Simulation summary

Within GGA-PBEsol, the Bi_Te defect (site 1 of 2) in TeSe [C2] (8.33% Bi) is found to have an a-axis lattice constant of 13.14 Å, a unit-cell parameter b of 4.153 Å, a length of lattice vector c of 7.332 Å, an average of the 2 shortest interatomic distances from the doping site of 2.809 Å and an atomic volume change ΔΩ/Ω0 of 0.035 %. The (010) face of SnGeO₄ [Cmmm] (6.6 Å film) was studied in SCAN, where its E_vac − E_CBM equals 6.52 eV. Within WC, LiCo₃Fe₃SiGe₃ [R3m] is found to have a magnetization M of 0.54 μB per atom. TiSiC₂ [R3m] was studied in PET-MAD-S 1.6+D3(BJ) (machine-learned potential), where its isotropic shear modulus μ (Hill approximation) equals 100.9 GPa, its Hill-averaged Young's modulus equals 256.8 GPa, its elastic constant C11 equals 373.2 GPa, its elastic constant C12 equals 99.75 GPa, its elastic constant C13 equals 92.63 GPa and its elastic constant C33 equals 375.7 GPa. A freestanding sheet of InBr (indium(I) bromide) [Cmcm] (1 layer) was studied in HSE06@PBE, where its theoretical Eg equals 3.20 eV. Experimentally, bulk InBr (Cmcm) has a band gap of 2.13 eV (single crystal, 2 K, wavelength-modulated absorption). Within GGA-PBEsol, TiVGe₄ [F222] is found to have an average DOS within approximately ±0.2 eV of the Fermi level of 0.444 states/eV per atom. Al₃Ni₂ [R-3m] was studied in GGA-PBEsol, where its volume equals 13.0 Å³/atom. Within GGA-PBEsol, the (11-20) face of MgPbO₃ [R3c] (5.4 Å film) is found to have an E_vac − E_CBM of 5.92 eV. The neutral Vac_Mo defect in WMoO₂S₂ [P-6m2] (24-atom cell, from the pure elements) was studied in r²SCAN+SOC (remark: doubtful: it includes the strain energy of another functional's geometry), where its defect formation energy equals 4.22 eV. La3LuN4 [Pm-3m] was studied in optB88-vdW (remark: doubtful: it includes the strain energy of another functional's geometry), where its mixing energy relative to LuN and LaN in the Fm-3m structure equals 134.4 meV atom⁻¹. Within PBE+U+D3, the Ag_Mg defect (site 1 of 2) in Mg₃Zn₂O₅ [R-3m] (1 in 12) is found to have a total spin magnetic moment of the cell of 1 μ_B and a highest spin magnetic moment among all atomic sites of 0.358 μ_B. Within HSE06@PBE, the (001) face of rock-salt lithium fluoride (10.0 Å film) is found to have an ionization energy of 9.44 eV. Experiment gives LiF (Fm-3m) an ionisation energy of 12.3 eV (approximate; called work function, vacuum level to valence band top). The neutral Vac_Sc defect (site 1 of 2) in YSc₂InN₄ [I-4m2] (under +2.25% of biaxial strain in the (001) plane, 32-atom cell, from the pure elements) was studied in MACE-MPA-0 (machine-learned potential), where its defect formation energy equals 7.56 eV. Within optB88-vdW, TiPt2S2Se4 [P3m1] (remark: doubtful: it includes the strain energy of another functional's geometry) is found to have a ΔHf of -0.70 eV atom⁻¹. Within GGA-PBEsol, the (10-10) face of Zr₃CN₂ [P-3m1] (11.3 Å film) is found to have an average DOS within approximately ±0.2 eV of the Fermi level of 0.321 states/eV per atom. Within PBE+D4, Cd₃ZnS₂Te₂ [Cmm2] is found to have a ΔHf of -0.54 eV atom⁻¹.